Computed values

| Compound | Space group | System | experimental value | Theory | Remark | Result |
|---|---|---|---|---|---|---|
| Pt3S2Se4 | #12 | two-dimensional crystal, 1 layer | - | PBE+D3(BJ) | - | IP 5.8 eV |
| HfSnSe2Te2 | #6 | two-dimensional crystal, 2 layers | - | PBE+D3(BJ) | - | energy of cleavage 0.3 J/m2 |
| β-Si3N4 | P63/m | (0001) surface, 7.3 Å film | bulk Si3N4 (amorphous): band gap = 5.0 eV (298 K) | HSEsol | - | calculated bandgap energy 3.2 eV |
| Y3ScIn4Al4N12 | #156 | - | - | PBEsol | - | vt (polycrystal) 3.925 km s⁻¹; elastic Debye temperature θD 577.4 K |
| silicon carbide (SiC) | #187 | (11-20) surface plane, 6.2 Å film | SiC (4H, P63mc): electron affinity = 3.2 eV | PBE | - | electron affinity 4.4 eV |
| hcp silver | #194 | - | - | PBEsol | - | DOS near EF (about ±0.2 eV) 0.287 states/eV per atom; average Fermi velocity 13.04 10⁵ m/s |
| HfZrTi2N2 | #65 | neutral missing Hf atom (VHf), 24-atom cell | - | r2SCAN | - | DOS near EF (about ±0.4 eV) 0.552 states/eV per atom |
| Cs2ZrI6 | Fm-3m | (111) surface, 13.3 Å film | - | WC | doubtful: it includes the strain energy of another functional's geometry | γ_surf 0.0 J/m2 |
| B3PAsSb | #156 | (11-20) surface plane, 6.8 Å film | - | r2SCAN | doubtful: it includes the strain energy of another functional's geometry | γ_surf 1.3 J/m2 |
| InAl4P5 | R3m | - | - | PBE+D3(BJ) | doubtful: it includes the strain energy of another functional's geometry | enthalpy of formation -0.5 eV per atom |
| Zr2Sn2S5Se3 | #8 | Cl-for-S substitution (ClS) (site 2 of 3), 1 in 10 | - | r2SCAN | - | substitutional energy -0.9 eV |
| Ni6Sn2BiSb | #25 | - | - | PBEsol | - | average volume per atom 15 A^3/atom |
| face-centered cubic copper | - | (1 1 0) surface plane, 8.7 Å film | - | LDA | - | average nearest-neighbor distance 2.432 Å; distance between the top and bottom atomic planes of the slab 7.307 Å; smallest interatomic separation 2.417 Å |
| Ge2STe | Cm | - | - | HSE06@PBE | - | calculated lowest direct bandgap 0.763 eV |
| ordered Mg0.5Zn0.5O | #38 | neutral H in an interstitial position (H_i), under -0.5% of biaxial strain in the (10-10) plane, 32-atom cell, from the pure elements | - | PBEsol | - | defect formation enthalpy ΔHf 1.8 eV |
| zirconium disulfide (ZrS2) | #14 | (0 1 0) surface plane, 6.3 Å film | ZrS2 (P-3m1): ionisation energy = 6.9 eV (single crystal, (001) face, photoemission threshold) | PBEsol | - | IP 4.4 eV |
| SnGe2O6 | #5 | Ta-for-Sn substitution (TaSn), 1 in 4 | - | RPBE | - | calculated maximum gap around the Fermi energy 2.925 eV; calculated HOMO-LUMO energy gap ΔEHL 0.000 eV |
| InGaO3 | #8 | - | - | PBE+D3(BJ) | doubtful: it includes the strain energy of another functional's geometry | enthalpy of formation -1.6 eV per atom |
| InGaAl2N4 | #111 | neutral F in an interstitial position (F_i), 32-atom cell, from the pure elements | - | SevenNet-0+D3(BJ) (machine-learned potential) | - | defect formation enthalpy ΔHf -0.2 eV |
| MnS | Fm-3m | (001) surface, 9.9 Å film | - | PBEsol | not the ground state | average nearest-neighbor distance 2.442 Å; distance between the top and bottom atomic planes of the slab 7.647 Å; smallest interatomic separation 2.428 Å |
| O2-lithium cobalt oxide | #186 | (11-20) surface plane, 7.0 Å film | - | PBEsol | - | γ_surf 2.3 J/m2 |
| TaWTe4 | P-6m2 | neutral Ta vacancy, 24-atom cell | - | optB88-vdW | doubtful | DOS near EF (about ±0.4 eV) 0.292 states/eV per atom |
| Sb2Ga2YN5 | #119 | - | - | r2SCAN+SOC | doubtful: it includes the strain energy of another functional's geometry | enthalpy of formation 0.0 eV per atom |
| Ni3Fe | #139 | - | - | LDA | - | calculated bandgap energy 0.0 eV |